Computed values

Q: What does r2SCAN+rVV10 give for PtI$_3$Cl (P$\bar{1}$, no. 2)?
A: The formation energy from the elements is -0.27 eV atom⁻¹.

Task: estimate the r2SCAN meta-GGA result for EuBr$_2$ (P4$_2$/mnm, no. 136).
Answer: formation energy from the elements -2.29 eV atom⁻¹
As measured, EuBr2 (tetragonal, P4/n) has a formation enthalpy of -719.6 kJ/mol (298.15 K).

Task: estimate the r2SCAN+rVV10 result for FeRh2O5H (P-3m1).
Answer: formation energy from the elements -1.16 eV atom⁻¹

Q: What does r2SCAN+rVV10 give for Sr(IO$_3$)$_2$ (P$\bar{3}$, no. 147)?
A: The formation energy from the elements is -1.16 eV atom⁻¹.
In the lab, Sr(IO3)2 (P-1) shows a formation enthalpy of -1019.2 kJ/mol, or -1.1737 eV/atom (298 K).

Q: What does DFT (PBE) give for CaBrCl (P2/m, no. 10)?
A: The formation energy from the elements is -2.25 eV atom⁻¹.

Task: estimate the r2SCAN+U result for LaCoO3 (C2/c).
Answer: formation energy from the elements -2.54 eV atom⁻¹
Experiment gives LaCoO3 (R-3c) a formation enthalpy of -1232 kJ/mol (powder, 298.15 K, acid solution calorimetry).

Q: What does r2SCAN meta-GGA give for TaWC2 (P63/mmc)?
A: The formation energy from the elements is -0.36 eV atom⁻¹.

Q: What does r2SCAN meta-GGA give for NaEu$_3$N (P6$_3$/mmc, no. 194)?
A: The formation energy from the elements is -0.48 eV atom⁻¹.

Task: estimate the r2SCAN meta-GGA result for B$_7$C$_{10}$N$_3$ (P$\bar{4}$m2, no. 115).
Answer: formation energy from the elements -0.21 eV atom⁻¹

Q: What does r2SCAN meta-GGA give for MgPo (P63mc)?
A: The formation energy from the elements is -0.78 eV atom⁻¹.

Task: estimate the r2SCAN meta-GGA result for RuIrZn$_2$ (Fm$\bar{3}$m, no. 225).
Answer: formation energy from the elements -0.03 eV atom⁻¹

Task: estimate the r2SCAN+U+rVV10 result for MnBr (C2/m).
Answer: formation energy from the elements -0.65 eV atom⁻¹